- CuAu-ordered InGaSb2 (space group P-4m2), +1% uniaxial strain along [110]: PET-OMat-S (machine-learned potential) softest optical mode frequency at q = 0 (negative if unstable) 40.39 1/cm
- cubic Ta3Li (space group Pm-3n): DFT-PBEsol crystallographic density Dx 13.61 g/cm3, avg. NN distance rNN 2.635 Å, unit cell dimension a 5.119 Å, ⟨dNN⟩ (Li site, 12-fold coordination) 2.862 Å
- ZrNb5C6 (space group C2/m): MACE-MPA-0 (machine-learned potential) average volume per atom 11.7 Å³ per atom
- FeBi2Se4, freestanding sheet, biaxial strain ε∥ = +1.5%: MS2 work function Φ 5.10 eV
- tetragonal Pb3V2O7 (space group I4/mmm): DFT-r2SCAN mean density of states in a window of roughly ±0.4 eV centred on EF 0.351 states/eV per atom
- K2As2SnS6 (space group P-3), -0.75% uniaxial strain along [11-20]: DFT-r2SCAN calculated minimum direct band gap 2.015 eV
- zinc-blende cadmium monosulfide (space group F-43m), +1% axial strain in the [001] direction: Stillinger-Weber (force field) average volume per atom 25.0 Å³ per atom; vs experiment: unstrained CdS (F-43m): volume 24.81 Å³/atom (diffraction)
- monoclinic Mg5ZnO6 (space group C2/m), (001) biaxial strain, ε = +2.4%: rigid-ion Morse (force field) average volume per atom 9.8 Å³ per atom
- wurtzite H4NF, under biaxial strain of +1% in the (0001) plane, other dimensions fixed: DFT-r2SCAN strain energy Es 0.409 meV atom⁻¹, mean in-plane stress σ∥ (positive = tensile) 0.636 GPa
- B2 YMg (space group Pm-3m): PET-OMat-S (machine-learned potential) average volume per atom 27.4 Å³ per atom; vs experiment: volume 27.37 Å³/atom (diffraction)
- trigonal ordered ZnS0.5Se0.5 (space group P3m1), under biaxial strain of +3% in the (0001) plane, other dimensions fixed: DFT-PBE avg. NN distance rNN 2.433 Å, minimum distance from S to its nearest neighbors 2.387 Å, distance from S to its farthest first-shell neighbor 2.454 Å
- rhombohedral ordered Ga0.5Al0.5P0.5As0.5 (space group R3m), (11-20) biaxial strain, ε = +0.5%: HSE06@PBE calculated band gap Eg 1.89 eV
- orthorhombic NaCoO2 (sodium cobalt oxide) (space group Pmmn), under uniaxial strain of +2% in the [001] direction, other dimensions fixed: MACE-MPA-0+D3(BJ) (machine-learned potential) strain energy Es 2.155 meV atom⁻¹, σ_uniaxial (tensile > 0) 3.200 GPa
- hexagonal Ta2VN3 (space group P-6): DFT-PBEsol (remark: doubtful) mean density of states in a window of roughly ±0.2 eV centred on EF 0.187 states/eV per atom
- cubic HfNiSi (space group F-43m): DFT-PBEsol formation energy -0.85 eV/atom
- BaSnN2C2S2Cl2 (space group Pm): DFT-PBEsol formation energy -0.66 eV/atom
- trigonal HgSiNP (space group P3m1), -1.5% axial strain in the [11-20] direction: PET-OMat-S (machine-learned potential) (remark: without LO-TO splitting) highest-frequency Γ mode without LO–TO splitting 933 1/cm
- CsKCr2F8 (space group P4/nmm): PBE+U unit cell dimension a 7.735 Å, cell parameter along the c axis 6.456 Å
- orthorhombic TiNbGe2 (space group Amm2): DFT-PBE average volume per atom 16.8 Å³ per atom
- M'-yttrium orthotantalate, under biaxial strain of +2% in the (010) plane, other dimensions fixed: PET-OMat-S (machine-learned potential) strain energy Es 12.21 meV atom⁻¹, mean in-plane stress σ∥ (positive = tensile) 7.380 GPa
- orthorhombic BaTiO2S (space group Pmm2), (010) biaxial strain, ε = -1.6%: MACE-MPA-0+D3(BJ) (machine-learned potential) softest optical mode frequency at q = 0 (negative if unstable) -68.86 1/cm
- monoclinic IrRh2Al3 (space group C2/m): DFT-PBEsol unit cell dimension a 8.433 Å, b-axis length 5.951 Å, cell parameter along the c axis 6.663 Å, crystallographic density Dx 10.03 g/cm3, avg. NN distance rNN 2.569 Å, lattice angle β of the conventional cell 108.5 °
- tetragonal NbMo (space group I4_1/amd): DFT (LDA) crystallographic density Dx 9.822 g/cm3, avg. NN distance rNN 2.747 Å, unit cell dimension a 6.346 Å, cell parameter along the c axis 6.342 Å
- WMoB4 (space group R-3m): PET-OMAD-S (machine-learned potential) formation energy -0.43 eV/atom